Formula; Space group; Case; lab value; Theory; Remark; Result
tetragonal HfPt2; I4/mmm; -; -; optB88-vdW; -; "electronic density of states near the Fermi level (within about 0.2 eV) 0.545 states/eV per atom; avg. Fermi velocity vF 4.273 10⁵ m/s"
tetragonal IrPtNi3Al5; P4mm; -; -; LDA; -; electronic density of states near the Fermi level (within about 0.2 eV) 0.337 states/eV per atom
SnGe4C; I-4m2; -; -; PBEsol+D3(BJ); -; electronic density of states near the Fermi level (within about 0.2 eV) 0.217 states/eV per atom
tetragonal BaPt4In6(001) surface; I-42m; 14.9 Å film; -; mBEEF; -; electronic density of states near the Fermi level (within about 0.2 eV) 0.487 states/eV per atom
tetragonal La4YSe5(110) surface; I4/mmm; 6.0 Å film; -; GGA-PBEsol; -; electronic density of states near the Fermi level (within about 0.2 eV) 0.459 states/eV per atom
Mo2Ni; I4/mcm; -; -; r²SCAN; -; electronic density of states near the Fermi level (within about 0.2 eV) 0.980 states/eV per atom
tetragonal TaPd8; I4/mmm; -; -; BLYP; -; electronic density of states near the Fermi level (within about 0.2 eV) 0.717 states/eV per atom
orthorhombic FeCo6Ni2(110) surface; Immm; 9.3 Å film; -; LDA; -; "electronic density of states near the Fermi level (within about 0.2 eV) 1.273 states/eV per atom; max. atomic spin moment ms 2.735 μ_B"
L12 TiAl3; Pm-3m; -; -; LDA; -; "electronic density of states near the Fermi level (within about 0.2 eV) 0.606 states/eV per atom; avg. Fermi velocity vF 5.000 10⁵ m/s"
tetragonal TaCu2Zn3(110) surface; P4/mmm; 6.0 Å film; -; r²SCAN; -; electronic density of states near the Fermi level (within about 0.2 eV) 0.573 states/eV per atom
Ti2InGa; P4/mmm; (110) surface, 4.1 Å film; -; r2SCAN+D3(BJ); -; electronic density of states near the Fermi level (within about 0.2 eV) 2.086 states/eV per atom
L21 TaNi2Al(110) surface; -; 12.6 Å film; -; r²SCAN; -; electronic density of states near the Fermi level (within about 0.2 eV) 0.602 states/eV per atom
tetragonal NdCoAsO; P4/nmm; -; ordered moment 1.39 μB (tetragonal ZrCuSiAs type, for Nd, 0.3 K, powder neutron diffraction); PBEsol+U; -; "electronic density of states near the Fermi level (within about 0.2 eV) 0.251 states/eV per atom; spin polarization around the Fermi energy 34.18 %; max. atomic spin moment ms 2.841 μ_B"
monoclinic Co3PtPd2(100) surface; C2/m; 5.5 Å film; -; GGA-PBEsol; -; "electronic density of states near the Fermi level (within about 0.2 eV) 1.259 states/eV per atom; spin polarization around the Fermi energy -67.98 %; max. atomic spin moment ms 1.983 μ_B"
hexagonal Y3NiGa3Si2(10-10) surface; P-62m; 11.8 Å film; -; MS-B86bl; -; electronic density of states near the Fermi level (within about 0.2 eV) 0.328 states/eV per atom
Nb4SnC2S; P-6m2; -; -; r2SCAN+SOC; -; electronic density of states near the Fermi level (within about 0.2 eV) 0.418 states/eV per atom
orthorhombic CrCo2(010) surface; Cmcm; 6.4 Å film; -; optB86b-vdW+SOC; -; "electronic density of states near the Fermi level (within about 0.2 eV) 1.384 states/eV per atom; max. atomic spin moment ms 0.921 μ_B; largest magnitude of the atomic orbital moment μL 0.056 μ_B"
tetragonal YRhPO(101) surface; P4/nmm; 10.5 Å film; -; GGA-PBEsol; -; electronic density of states near the Fermi level (within about 0.2 eV) 0.156 states/eV per atom
Ti6CrGa5; Immm; (001) surface, 6.0 Å film; -; LDA; -; "electronic density of states near the Fermi level (within about 0.2 eV) 1.371 states/eV per atom; max. atomic spin moment ms 1.200 μ_B"
rhombohedral LaYPS(11-20) surface; R3m; 8.1 Å film; -; r2SCAN+D3(BJ)+SOC; -; electronic density of states near the Fermi level (within about 0.2 eV) 0.458 states/eV per atom
rhombohedral Ag2Cu4Al; R3m; -; -; rVV10; -; electronic density of states near the Fermi level (within about 0.2 eV) 0.300 states/eV per atom
tetragonal Pt3Ag2(110) surface; I4/mmm; 7.8 Å film; -; r2SCAN+D3(BJ)+SOC; -; electronic density of states near the Fermi level (within about 0.2 eV) 0.801 states/eV per atom
VP4; C2/m; (001) surface, 14.6 Å film; -; r²SCAN; -; electronic density of states near the Fermi level (within about 0.2 eV) 0.308 states/eV per atom
tetragonal Sr2Cu6As5(101) surface; I4/mmm; 8.2 Å film; -; GGA-PBEsol; doubtful: the cells may differ in a second way, such as a distortion that only some of them made, so their differences needn't come from the stated change; electronic density of states near the Fermi level (within about 0.2 eV) 0.383 states/eV per atom
tetragonal Pt5Zn(110) surface; P4/mmm; 9.7 Å film; -; r²SCAN; doubtful; electronic density of states near the Fermi level (within about 0.2 eV) 1.120 states/eV per atom
trigonal HfNbWC3(11-20) surface; P3m1; 9.5 Å film; -; HSE06; -; electronic density of states near the Fermi level (within about 0.2 eV) 0.254 states/eV per atom
monoclinic Ni3Ge4(001) surface; C2/m; 9.3 Å film; -; HISS; -; electronic density of states near the Fermi level (within about 0.2 eV) 0.353 states/eV per atom
LaYAgZn; F-43m; (110) surface, 15.5 Å film; -; GGA-PBEsol; -; electronic density of states near the Fermi level (within about 0.2 eV) 1.062 states/eV per atom
BaAg5Zn2; Immm; (100) surface, 10.4 Å film; -; r²SCAN; -; electronic density of states near the Fermi level (within about 0.2 eV) 0.391 states/eV per atom
trigonal ordered Hf0.5Zr0.5As0.5P0.5(11-20) surface; P-3m1; 7.4 Å film; -; HSE06; -; electronic density of states near the Fermi level (within about 0.2 eV) 0.405 states/eV per atom
orthorhombic Ti6Ru5Ir(001) surface; Immm; 12.9 Å film; -; MS-PBEl; -; electronic density of states near the Fermi level (within about 0.2 eV) 0.577 states/eV per atom
tetragonal Fe2Pt5Ni3; P4/mmm; -; -; GGA-PBEsol; -; "electronic density of states near the Fermi level (within about 0.2 eV) 1.214 states/eV per atom; spin polarization around the Fermi energy -37.00 %; arithmetic mean of the Voigt and Reuss shear moduli 103.8 GPa; E_Hill 271.8 GPa; c11 424.1 GPa; c12 125.1 GPa"